Relaxed structures from a DFT study of InN (P63mc) with S on 1.39% of the N sites (4.5×10²⁰ cm⁻³); periodic array of neutral dopants, at the undoped r2SCAN lattice

They can include metastable forms, forms that only their symmetry keeps from distorting, and reference structures, such as a clean host or a free molecule. Many lattices were held, and may come from another functional.

A doped cell (72 In, 71 N and 1 S atoms), relaxed in r2SCAN on the undoped crystal's lattice:
144
Lattice="0 12.2887 0 -10.6423 6.1444 0 0 0 17.1656" pbc="T T T"
S 0 2.048 2.129
N -1.803 5.172 2.149
N -7.035 8.192 2.149
N -3.547 8.192 2.132
N -1.803 11.213 2.149
N -8.839 11.316 2.149
N -7.095 14.337 2.132
N -3.607 14.337 2.149
N -8.839 17.357 2.149
N -5.308 5.113 2.156
N 0 8.208 2.156
N -5.334 11.257 2.156
In -3.54 4.092 2.859
In -5.271 7.153 2.852
In -1.786 7.22 2.852
In -7.103 10.236 2.859
In -3.586 10.205 2.852
In 0 10.25 2.859
In -5.371 13.297 2.852
In -8.857 13.364 2.852
In -7.056 16.349 2.852
In 0 4.398 2.958
In -8.607 7.018 2.958
In -2.035 13.162 2.958
N -3.545 4.095 5.026
N -5.318 7.168 5.02
N -1.775 7.171 5.02
N -7.097 10.239 5.026
N -3.549 10.238 5.02
N 0 10.243 5.026
N -8.867 13.316 5.02
N -5.325 13.313 5.02
N -7.093 16.382 5.02
N 0 4.127 5.073
N -8.842 7.153 5.073
N -1.8 13.298 5.073
In 0 2.048 5.691
In -5.323 5.121 5.718
In -3.547 8.192 5.726
In 0 8.19 5.718
In -5.319 11.266 5.718
In -7.095 14.337 5.726
In -1.796 5.136 5.75
In -7.07 8.204 5.75
In -1.776 11.238 5.75
In -8.847 11.28 5.75
In -3.572 14.348 5.75
In -8.866 17.382 5.75
N 0 2.048 7.862
N -5.323 5.121 7.881
N -1.777 5.124 7.906
N -7.09 8.194 7.906
N -3.547 8.192 7.888
N 0 8.191 7.881
N -8.865 11.268 7.906
N -5.32 11.265 7.881
N -1.775 11.26 7.906
N -7.095 14.337 7.888
N -3.552 14.338 7.906
N -8.867 17.404 7.906
In -1.769 1.027 8.576
In -7.088 4.093 8.584
In -3.555 4.1 8.584
In 0 4.091 8.576
In -8.873 7.171 8.576
In -5.315 7.164 8.584
In -1.773 7.176 8.584
In -7.088 10.245 8.584
In -3.555 10.238 8.584
In 0 10.232 8.584
In -8.87 13.321 8.584
In -5.327 13.308 8.584
N -1.772 1.025 10.748
N -7.088 4.093 10.746
N -3.553 4.099 10.744
N 0 4.094 10.748
N -8.871 7.17 10.748
N -5.315 7.164 10.746
N -1.773 7.176 10.746
N -7.089 10.244 10.744
N -3.554 10.237 10.746
N 0 10.234 10.744
N -8.869 13.32 10.746
N -5.327 13.308 10.746
In 0 2.048 11.441
In -5.322 5.121 11.44
In -1.78 5.126 11.415
In -7.087 8.195 11.415
In -3.547 8.192 11.438
In 0 8.192 11.44
In -8.862 11.27 11.415
In -5.32 11.265 11.44
In -1.775 11.256 11.415
In -7.095 14.337 11.438
In -3.556 14.34 11.415
In -8.867 17.4 11.415
N 0 2.048 13.631
N -5.32 5.12 13.606
N -1.79 5.133 13.582
N -7.076 8.2 13.582
N -3.547 8.192 13.605
N 0 8.193 13.606
N -1.777 11.244 13.582
N -8.852 11.277 13.582
N -5.322 11.264 13.606
N -7.095 14.337 13.605
N -3.567 14.345 13.582
N -8.866 17.388 13.582
In 0 4.14 14.221
In -8.831 7.147 14.221
In -1.812 13.291 14.221
In -7.09 4.093 14.287
In -3.547 4.096 14.286
In -5.316 7.166 14.287
In -1.774 7.174 14.287
In -7.095 10.24 14.286
In -3.552 10.237 14.287
In 0 10.241 14.286
In -8.868 13.319 14.287
In -5.326 13.31 14.287
N 0 4.14 16.398
N -8.831 7.146 16.398
N -1.812 13.291 16.398
N -7.09 4.097 16.457
N -3.541 4.092 16.461
N -5.32 7.163 16.457
N -1.77 7.172 16.457
N -7.102 10.237 16.461
N -3.553 10.242 16.457
N 0 10.249 16.461
N -8.872 13.317 16.457
N -5.323 13.308 16.457
In 0 2.048 16.777
In -8.863 5.117 17.139
In -5.316 5.118 17.147
In -1.774 5.127 17.139
In -7.089 8.189 17.139
In -3.547 8.192 17.13
In 0 8.198 17.147
In -8.868 11.271 17.139
In -5.326 11.262 17.147
In -1.779 11.261 17.139
In -7.095 14.337 17.13
In -3.553 14.334 17.139
